[LDA] Sc2NiGe6 [Cmmm], compare: mixture: volume in LDA = 16.36 Å³ per atom, formation energy in LDA = -0.544 eV per atom
[LDA] MgNi2Ga [Fm-3m], compare: mixture: volume in LDA = 11.98 Å³ per atom, formation energy in LDA = -0.364 eV per atom
[LDA] BaMgIr [P4/nmm], compare: mixture: volume in LDA = 23.31 Å³ per atom, formation energy in LDA = -0.230 eV per atom
[LDA] TiRhAs [Pnma], compare: structure: volume in LDA = 14.33 Å³ per atom, formation energy in LDA = -0.953 eV per atom; vs observed: volume = 14.88 Å³/atom (diffraction)
[LDA] TlZr2S4 [P21/m], compare: mixture: volume in LDA = 23.76 Å³ per atom, formation energy in LDA = -1.424 eV per atom
[LDA] La5Si4 [P6/mmm], compare: mixture: volume in LDA = 25.19 Å³ per atom, formation energy in LDA = -0.689 eV per atom, largest moment on an atom in LDA = 0.00 μB; vs observed: La5Si4 (P41212): volume = 27.78 Å³/atom (diffraction)
[LDA] MgZr2Nb2Al5 [R-3m], compare: mixture: volume in LDA = 17.01 Å³ per atom, formation energy in LDA = -0.360 eV per atom
[LDA] YIrAl2 [Cmcm], compare: mixture: volume in LDA = 18.14 Å³ per atom, formation energy in LDA = -0.862 eV per atom
[LDA] ScCuSb [P3m1], compare: mixture: volume in LDA = 18.16 Å³ per atom, formation energy in LDA = -0.656 eV per atom
[LDA] BaIrSi3 [I4mm], compare: mixture: volume in LDA = 18.56 Å³ per atom, formation energy in LDA = -0.634 eV per atom
[LDA] Lu15In4HfN20 [R3m], compare: mixture: volume in LDA = 12.46 Å³ per atom, formation energy in LDA = -1.726 eV per atom
[LDA] Ti2Ni-type Hf2Co, compare: mixture: volume in LDA = 16.87 Å³ per atom, formation energy in LDA = -0.308 eV per atom
[LDA] FeCoAs [F-43m], compare: mixture: volume in LDA = 12.95 Å³ per atom, formation energy in LDA = -0.069 eV per atom, largest moment on an atom in LDA = 2.54 μB
[LDA] Lu14Si14O47 [Cm], compare: mixture: volume in LDA = 12.35 Å³ per atom, formation energy in LDA = -3.483 eV per atom
[LDA] Si17O6N14 [P2_1], compare: mixture: volume in LDA = 12.38 Å³ per atom, formation energy in LDA = -1.700 eV per atom
[LDA] Cu3Sb [P6_3/mmc], compare: elements: volume in LDA = 13.82 Å³ per atom, formation energy in LDA = 0.079 eV per atom; vs observed: Cu3Sb (phase not stated): formation enthalpy = -2.5 kcal/mol (298 K)